{"formula": "γ-PdCl2", "sg": "P21/c", "expt.": "PdCl2 (Pnnm): volume 23.33 Å³/atom (diffraction)", "xc": "r2SCAN+rVV10", "atomic volume [A^3/atom]": 21.7}
{"formula": "ScZrGe", "sg": "I4/mmm", "xc": "r2SCAN", "atomic volume [A^3/atom]": 20.6}
{"formula": "Sr3Fe2W2O12", "sg": "R3", "xc": "r2SCAN+U", "ΔEf [eV per atom]": -2.53}
{"formula": "KCu4S4", "sg": "I4/mmm", "xc": "r2SCAN", "crystal density [g/cc]": 4.18, "cohesive energy of the solid [eV per atom]": 3.57, "density of states at the Fermi level [per eV per atom]": 0.699}
{"formula": "Ba2Mn2PdSb4", "sg": "P4mm", "xc": "r2SCAN", "ΔEf [eV per atom]": -0.79}
{"formula": "Cs2Co2O5", "sg": "R-3m", "xc": "r2SCAN+U", "crystal density [g/cc]": 3.64, "energy relative to the most stable decomposition products [meV/atom]": 105}
{"formula": "GdLuCu2Se4", "sg": "P21/m", "xc": "r2SCAN+rVV10", "maximum local moment m_max [μB]": 6.97, "Js [T]": 0.00, "energy gain of the FM state over the most stable alternative spin configuration [meV per magnetic atom]": -2}
{"formula": "VO2", "sg": "Pna2_1", "xc": "r2SCAN+U", "computed smallest valence-to-conduction band separation at the same k-point [eV]": 0.67}
{"formula": "KAg2SbS4", "sg": "I-42m", "xc": "HSEsol", "computed smallest valence-to-conduction band separation at the same k-point [eV]": 2.33, "crystal density [g/cc]": 4.23, "energy relative to the most stable decomposition products [meV/atom]": -4}
{"formula": "Cr3O4", "sg": "Immm", "xc": "r2SCAN", "magnetization M [μ_B/atom]": 0.00}
{"formula": "Hg2FeWO6", "sg": "P-1", "xc": "r2SCAN+U", "maximum local moment m_max [μB]": 3.95, "Js [T]": 0.00, "energy gain of the FM state over the most stable alternative spin configuration [meV per magnetic atom]": -21}
{"formula": "MgBe2Sb2", "sg": "P-3m1", "xc": "r2SCAN", "magnetization M [μ_B/atom]": 0.00}
{"formula": "Tc4AlSi3", "sg": "I4/mmm", "xc": "r2SCAN", "atomic volume [A^3/atom]": 13.0}
{"formula": "Fe2SiO4", "sg": "P2_1/m", "expt.": "Fe2SiO4 (Pnma): volume 10.97 Å³/atom (293 K, diffraction)", "xc": "r2SCAN+U", "atomic volume [A^3/atom]": 10.6}
{"formula": "scacchite (MnCl2)", "sg": "R-3m", "expt.": "formation enthalpy -481.3 kJ/mol, or -1.663 eV/atom (scacchite, 298.15 K)", "xc": "r2SCAN+U+rVV10", "ΔEf [eV per atom]": -1.64}
{"formula": "Na2Mn3(AsO4)3", "sg": "C2/c", "case": "element: Na", "xc": "r2SCAN+U", "average deinsertion voltage Vav (100% of Na removed) [V]": 3.68}